First-principles data

[HSE06 hybrid DFT] cubic Nd2O3 (remark: 4f levels left out): theoretical smallest direct band-gap energy E_g,dir = 5.20 eV; vs observed: Nd2O3 (Ia-3): optical gap 4.8 eV (give or take 0.1, at an unstated temperature, by spectroscopic ellipsometry, on an epitaxial film)
[r2SCAN meta-GGA] YScNb18V18C38 [R-3]: heat of formation = -0.53 eV/atom
[HSE06 hybrid DFT] CuHg2Be2GaTe6 [C2]: theoretical smallest direct band-gap energy E_g,dir = 1.54 eV
[r2SCAN meta-GGA] Ca-Au-Cd compound CaAu3Cd2 [P63/mmc], (0001) face: surface energy per unit area = 0.72 J m⁻²
[r2SCAN meta-GGA] ZrNiSb (zirconium nickel antimonide) [Pnma]: net magnetization = 0.00 μB per atom
[band alignment in G0W0 (on r2SCAN's bands)] Ba2MgO3 (barium magnesium oxide) [C2/c], (001) face: G₀W₀ ionisation potential (IP) = 6.01 eV, electron affinity from one-shot GW = 0.26 eV
[DD-r2SCANH with spin-orbit coupling] OsP4Si4 [P1]: theoretical E_gap = 1.87 eV
[r2SCAN meta-GGA] Cu3MnRb6S8Se4Ta2 [Fddd], (013) face: surface energy per unit area = 0.22 J m⁻²
[r2SCAN meta-GGA] BaHfP2 (barium hafnium phosphide) [R-3m]: heat of formation = -1.32 eV/atom
[RPA, on RPBE's structures] N2OTi6 [P-31m], (2-1-11) face, sites: 1: hydrogen adsorption energy in the random phase approximation = -1.30 eV
[r2SCAN meta-GGA] O13Si4V2 [P1]: atomic volume = 15.9 Å3/atom
[r2SCAN meta-GGA] Mg9HgAl4Se16 (magnesium mercury aluminum selenide) [C2]: volumetric mass density = 3.82 g cm⁻³, energy above the convex hull of competing phases = 17 meV atom⁻¹, E_coh = 3.59 eV/atom
[r2SCAN meta-GGA] V5W4S (vanadium tungsten sulfide) [Cmcm]: Wulff shape elongation = 1, Wulff shape flatness = 1.27, surface area fraction of the dominant form on the equilibrium crystal shape = 27 %, area-weighted mean surface energy from the Wulff construction = 2.70 J m⁻², energy of formation of a 5 nm nanocrystal = 0.048 eV/atom, ECS sphericity = 0.93
[r2SCAN+D4] NbTe2 (niobium telluride) [R3m] (remark: the magnetic order is undecided): maximum magnetic moment on an individual atom = 0.63 μB, net magnetization = 0.12 T, spin polarization ratio at the Fermi energy (absolute value) = 44 %, magnetic energy difference ΔE = E_other − E_FM (lowest-energy other order) = 1 meV per magnetic atom
[r2SCAN meta-GGA] Zr6ON2 [Pnnm], (120) surface: surface energy per unit area = 1.82 J m⁻²
[optB86b-vdW] Al7Ge13Si4Te8 [P3m1]: atomic volume = 26.6 Å3/atom
[r2SCAN+U] Ba4F2Fe3GaLa2O12 [Pmma]: heat of formation = -2.90 eV/atom
[r2SCAN meta-GGA] Ti5Ge4 (titanium germanide) [Pnma], (031) face: vacuum work function = 4.20 eV
[HSE06 hybrid DFT] MgZnBe2O4 (magnesium zinc beryllium oxide) [Pc]: theoretical smallest direct band-gap energy E_g,dir = 5.62 eV
[r2SCAN meta-GGA] Ti3IrO (titanium iridium oxide) [Cmcm], (131) face: surface energy per unit area = 2.06 J m⁻²
[r2SCAN meta-GGA] CoNi3As4 (cobalt nickel arsenide) [Pmma]: volumetric mass density = 7.97 g cm⁻³, energy above the convex hull of competing phases = 36 meV atom⁻¹, E_coh = 4.03 eV/atom, Fermi-level density of states = 0.53 per eV per atom
[r2SCAN meta-GGA] Mn-Al compound MnAl2 [C2/c]: net transport spin polarization along the majority-spin direction = 0.00 %, minimum plasma frequency over all directions = 2.28 eV, plasma frequency maximized over polarization directions = 3.62 eV, ρλ product = 23.0 10⁻¹⁶ Ω m², resistivity × electron MFP, best axis = 16.5 10⁻¹⁶ Ω m², product of bulk resistivity and mean free path along the least favourable axis = 34.0 10⁻¹⁶ Ω m²
[r2SCAN meta-GGA] Ru3GaGe2 (ruthenium gallium germanide) [Cmmm]: net magnetization = 0.00 μB per atom
[r2SCAN meta-GGA] Ir3Pt5P3 [R3m]: atomic volume = 15.3 Å3/atom
[r2SCAN meta-GGA] ClLa15MoO16S8Se3 [Pm]: atomic volume = 20.6 Å3/atom
[r2SCAN meta-GGA] BeAl35C26As [Cm]: volumetric mass density = 3.04 g cm⁻³, energy above the convex hull of competing phases = 25 meV atom⁻¹, E_coh = 5.45 eV/atom
[r2SCAN meta-GGA] CaAl2O4 (calcium aluminum oxide) [Pnma]: atomic volume = 11.5 Å3/atom; vs observed: CaAl2O4 (P21/c): volume 12.76 Å³/atom (diffraction)
[r2SCAN meta-GGA] AlGaHgLi2S5 [C2], (301) face: surface energy per unit area = 0.52 J m⁻²
[HSE06 hybrid DFT] Al4FrLiSb2Te4 [C2]: theoretical E_gap = 2.12 eV
[r2SCAN meta-GGA] Ag2AlBSe4 [I-4], (102) face: surface energy per unit area = 0.37 J m⁻²
[r2SCAN+U+rVV10] Ni(BF4)F [P-1], (110) surface: surface energy per unit area = 0.43 J m⁻²
[r2SCAN meta-GGA] α-cristobalite SiO2 [P41212]: atomic volume = 14.2 Å3/atom; vs observed: volume 14.11 Å³/atom (10 K, diffraction)